GeTi3O8 (P-4m2) | PBEsol | cell volume per atom: 11 Å^3/atom
MgCo₂SnO₆ (No. 38) | PBE+U | maximum site-projected spin moment: 2.900 Bohr magnetons
Ga₃Sc₂Sb₅ (No. 44) | PET-MAD-S 1.6 (machine-learned potential) | cell volume per atom: 32 Å^3/atom
La₂CH₂ (No. 119), under an applied pressure of 2 GPa | r2SCAN | cell volume per atom: 25 Å^3/atom
TiSe₂ (No. 29), under an applied pressure of 2 GPa | LDA (remark: doubtful: the gap is so narrow that the bands may be crossed or inverted) | computed electronic band gap: 0.1 eV; vs observed: TiSe2 (1T, normal state (1x1x1), P-3m1) at ambient pressure: band gap = 0.08 eV (300 K, ARPES)
MnSe₂O₆ (No. 14) | r2SCAN | computed electronic band gap: 2.1 eV
MoSeTe (No. 164) | rev-vdW-DF2 | cell volume per atom: 23 Å^3/atom
Na₃ZrF₈ (No. 63) | SevenNet-l3i5+D3(BJ) (machine-learned potential) | min. optical phonon freq. at Γ (imag. as negative): 25.88 1/cm
PtPdGeSi (No. 8) | PBEsol | formation energy from the elements: -0.6 eV atom⁻¹
Rb₂PbCl₆ (No. 225) | SCAN | cell volume per atom: 30 Å^3/atom; vs observed: volume = 29.46 Å³/atom (diffraction)
Sn3SeO6 (P-1), +1.6% biaxial strain in the (001) plane, other dimensions held | LDA | average electron effective mass: 0.64 m_e
TiMoN₂ (No. 187), -1% equibiaxial strain in (101̄0) | PBE | computed electronic band gap: 0.0 eV
Zr₂SiGeO₈ (No. 47), -1.5% equibiaxial strain in (010) | HSE06@PBE | computed electronic band gap: 3.5 eV
rock-salt RbCl (Fm-3m) | PBE | incompressibility: 14 GPa; vs observed: bulk modulus = 16.21 GPa (rock salt, single crystal, 295 K, adiabatic, ultrasonic pulse)
ZrO2 (P42/nmc) | SevenNet-l3i5 (machine-learned potential) | cell volume per atom: 12 Å^3/atom; vs observed: volume = 11.13 Å³/atom (diffraction)
Ga₃AlN₄ (No. 6) | PBEsol | shortest bond length from Al to its first coordination sphere: 1.895 Å | longest center-to-vertex distance in the Al coordination polyhedron: 1.903 Å